DFT results

With rev-vdW-DF2, we obtain for GaB5N6 (P-62m) (remark: doubtful) an electron band mass of 1.01 m_e.
Calculations on GaSb (F-43m) (keeping the InSb lattice) with LDA yield a K_0 of 20 GPa. Experimentally, unstrained GaSb (phase not stated) has a bulk modulus of 56.4 GPa (298 K, cubic, from single-crystal elastic constants).
With HSE06@PBE, we obtain for GeSi3O8 (C2) (+4.5% biaxial strain in the (001) plane, other dimensions held) a theoretical band gap of 6.26 eV.
Calculations on cubic Laves phase CaPd2 (pressure: 1.5 GPa) with PBEsol yield a density of states within about 0.2 eV of the Fermi energy of 0.580 states/eV per atom.
With PBE, we obtain for Co4AlSi (P-6m2) a magnetic moment of 0.36 μB/atom.
With MACE-MPA-0 (machine-learned potential), we obtain for YSc2In2N5 (Cm) (remark: without LO-TO splitting) an ω_max(Γ) of 552 cm^-1.
With r²SCAN, we obtain for LaBi3O8 (Cm) (biaxially strained by +3% in the (100) plane) an average volume per atom of 15.5 Å³/atom.
With HSE06@PBE, we obtain for Ga5AlAs6 (C222) (+1% biaxial strain in the (001) plane) a theoretical band gap of 0.87 eV.
With PBE, we obtain for CoCu (Pmmn) a density of states within about 0.2 eV of the Fermi energy of 0.872 states/eV per atom, a spin polarization near the Fermi level of -59.79 % and a highest spin magnetic moment among all atomic sites of 1.543 μ_B.
With PBE+SOC, we obtain for c-HfO2 an average volume per atom of 10.9 Å³/atom. Experimentally, it has a volume of 11.15 Å³/atom (diffraction).
Calculations on HfSSe (P3m1) with HSE06 yield a theoretical band gap of 1.39 eV.
With PBEsol, we obtain for Sc2GaAlO6 (P-6m2) (biaxially strained by -2% in the (0001) plane) a reciprocal of the direction-averaged inverse hole effective mass of 1.188 m_e.
With PBE+D3(BJ), we obtain for HfZrS3Se (P3m1) an electron band mass of 0.50 m_e.
Calculations on ZrSi7C8 (P3m1) with GLLB-SC yield a theoretical band gap of 1.71 eV.
Calculations on GeSi2N4 (Pm) (pressure: 4.5 GPa) with PBEsol yield a longest Si–X distance (X = first-shell neighbor) of 1.762 Å and a (V − V_0)/V_0 of -1.922 %.
Calculations on rock-salt ScAs (Fm-3m) with LDA yield a density of states within about 0.2 eV of the Fermi energy of 0.138 states/eV per atom.